DFT results

compound  symmetry  case  experiment  theory  remark  result
CsKH6GeO6  #146  -  -  r²SCAN  doubtful  mh* (harmonic average over directions) 4.312 m_e
monoclinic NaOH  #11  -  volume = 10.98 Å³/atom (diffraction)  PET-OMAD-S (machine-learned potential)  -  mean atomic volume 10.4 Å³ per atom
CuAu-ordered In0.5Ga0.5Sb  #115  +1.6% axial strain along [100] at fixed cross-section  -  GGA-PBEsol  without LO-TO splitting  ω_max(Γ) 200 1/cm
RuNiSi2  #4  uniaxially strained by -3% along [001]  -  MACE-MPA-0 (machine-learned potential)  without LO-TO splitting  ω_max(Γ) 382 1/cm
B2 InRh  -  in the unit cell of ZrRh  -  GGA-PBEsol  -  bulk modulus B 127 GPa
ordered In0.5Ga0.5As0.5Sb0.5  #160  under an applied pressure of 6 GPa  -  PET-OMat-S (machine-learned potential)  -  lowest optical-branch frequency at the BZ center (negative for an imaginary mode) 27.55 1/cm
AgBiF4  #65  -  -  GGA-PBEsol  doubtful  mh* (harmonic average over directions) 3.668 m_e
TiNb4VN6  #25  -  -  PET-OMAD-S (machine-learned potential)  -  lowest optical-branch frequency at the BZ center (negative for an imaginary mode) -153.3 1/cm